Simulation summary

CdCN2 [I-42d] by hybrid DFT (HSE06) → computed band gap Eg 3.83 eV
niobium carbide (Nb2C) [P-3m1], (10-10)-plane biaxial strain: +1.6% by MS-B86bl → density of states within about 0.2 eV of the Fermi energy 0.382 states/eV per atom, mean magnitude of the group velocity on the Fermi surface 3.609 10⁵ m/s, energy difference ΔE with respect to the unstrained lattice 7.506 meV/atom, half-trace of the in-plane stress tensor (compression negative) 5.611 GPa
strontium copper silicide (SrCuSi) [P4/nmm] by DFT (r2SCAN) → ρ0λ along c 123.7 10⁻¹⁶ Ω m²
BiPO4 [Cmcm], at 2 gigapascals by DFT-PBEsol (remark: without LO-TO splitting) → highest phonon wavenumber at q = 0 (without LO–TO splitting) 1039 cm-1; vs lab value: BiPO4 (P21/c) at ambient pressure: highest zone-centre phonon 1076 cm⁻¹ (FTIR of powder)
CSi3 [P-6m2], (0001)-plane biaxial strain: +1.5% by MEAM (force field) → cell volume per atom 15.6 Å^3/atom
SiSn [Imm2], at 2 gigapascals by PBEsol on HSE06 bands with spin–orbit coupling → isotropically averaged hole mobility (T = 300 K) 2766 cm²/(V s)
indium gallium aluminum antimonide (In3Ga2Al2Sb7) [R3m] by DFT (LDA) → cell volume per atom 30.8 Å^3/atom
lithium bismuth chloride (LiBiCl6) [P312] by DFT (LDA) → isotropic shear modulus μ (Hill approximation) 7.78 GPa, Hill Young's modulus EH 21.74 GPa, single-crystal elastic constant C11 47.44 GPa, single-crystal elastic constant C12 30.07 GPa, single-crystal elastic constant C13 29.86 GPa, single-crystal elastic constant C33 43.06 GPa
NbPd intermetallic [P4/nmm] by hybrid DFT (HSE06) → density of states within about 0.2 eV of the Fermi energy 0.583 states/eV per atom, mean magnitude of the group velocity on the Fermi surface 4.448 10⁵ m/s, isotropic shear modulus μ (Hill approximation) 38.45 GPa, Hill Young's modulus EH 108.5 GPa, single-crystal elastic constant C11 236.5 GPa, single-crystal elastic constant C12 234.0 GPa
Sn2SSe3 [C2] by DFT (LDA) (remark: doubtful: it relaxed to a cell whose proportions differ from the given one's by over 8%) → hole effective mass (harmonic mean over directions) 0.313 m₀
Zr2GeC [R3m], on the lattice of Ti2GeC by DFT (r2SCAN) → mean nearest-neighbour distance 2.298 Å, average distance from the Zr site to its 3 nearest neighbors 2.175 Å
MnNi4Ga3 intermetallic [R-3m] by PBEsol+DMFT → largest local d moment surviving at long times in the paramagnet 3.537 μ_B, largest instantaneous d-electron local moment 3.689 μ_B